DFT results

Formula	Symmetry	System	Method	Remark	V/N [A^3/atom]	experiment
CI3F	Pnma	at 4.5 GPa	rVV10	-	25.7	-
CaTaNO2	P4/mmm	-	DFT-r2SCAN	-	12.8	-
VRu2Zn	Fm-3m	-	SCAN	-	13.1	-
HgMg2Zn2SeTe4	Cm	+1% biaxial strain in the (010) plane	DFT-r2SCAN	-	30.9	-
zirconium trisulfide	Cmcm	-	GFN1-xTB (tight binding)	doubtful: it relaxed to a cell whose proportions differ from the given one's by over 8%	19.1	-
PtI2Br	C2/c	biaxially strained by +2% in the (001) plane	DFT-r2SCAN	-	34.3	-
In6P3AsSb2	P3m1	+2% uniaxial strain along [0001]	DFT-r2SCAN	-	29.6	-
SrCaPt6Al4	P6/mmm	-	HISS	-	17.8	-
Pd2As	Cmc21	biaxially strained by -3.6% in the (001) plane	PET-MAD-S 1.6 (machine-learned potential)	-	15.2	unstrained Pd2As (Cmc21): volume 14.98 Å³/atom (diffraction)
MnSO4	Cmcm	-1.2% biaxial strain in the (001) plane	DFT-PBEsol	-	11.9	unstrained MnSO4 (Cmcm): volume 12.09 Å³/atom (diffraction)
Sr2RuPd3Ga4	P-4m2	-	PET-OMat-S (machine-learned potential)	-	20.3	-
MgSiCl6	R-3	-	r2SCAN-L	-	20.6	-
MgGa2O4	R3m	-	MS1	-	10.4	-
PdAg2CuIn2	P3m1	-	DFT-PBEsol	-	16.8	-
β-quartz silica	-	-	Vashishta (force field)	-	13.3	volume 13.23 Å³/atom (diffraction)
CdInBiTe	R3m	-	SG4	-	36.1	-
La2Y2O4I3Br	I4mm	-	MACE-MPA-0+D3(BJ) (machine-learned potential)	-	23.7	-
SC16 gallium arsenide	Pa-3	uniaxial [111] strain of -3%	CAM-B3LYP	-	20.8	unstrained GaAs (F-43m): volume 22.59 Å³/atom (diffraction)
AgSnBi2Te4	P2/m	at 2 GPa	PET-MAD-S 1.6 (machine-learned potential)	-	30.2	-
Y4Sb3S	Pmm2	-	BEEF-vdW	-	28.9	-
Mo2IrCu2Pt3	Pmm2	-	PET-OMat-S (machine-learned potential)	-	14.6	-
HfGeO4	Cmmm	-2.4% biaxial strain in the (100) plane	MACE-MPA-0 (machine-learned potential)	-	10.8	unstrained HfGeO4 (I41/a): volume 10.34 Å³/atom (diffraction)
MgRhCo2C	P4/mmm	biaxially strained by +1.5% in the (001) plane	DFT-PBEsol	-	11.5	-
Al4Ni3Ag	P-4m2	-	EAM (force field)	-	14.9	-
Ca2Co3As4	P4mm	-	mBEEF	-	17.2	-
PdNi5Te6Se2	R3m	biaxially strained by +1% in the (0001) plane	DFT-PBEsol	-	20.7	-
tetragonal yttrium dicarbide	-	-	r2SCAN+D3(BJ)+SOC	-	13.8	volume 13.95 Å³/atom (diffraction)
TaNbB4	P6/mmm	-	PET-OMat-S (machine-learned potential)	-	9.3	-
BaLi2Si	P63/mmc	-	DFT-PBEsol	-	23.6	BaLi2Si (Pmmn): volume 25.00 Å³/atom (diffraction)
Gd6GeTe3Se2	C2/m	-	DFT-HSE06	not the ground state	27.7	-
In3Se	I4/mmm	-	DFT-PBEsol	-	25.3	-
Ga2Al2P3Sb	Cm	-	DFT-HSE06	-	22.4	-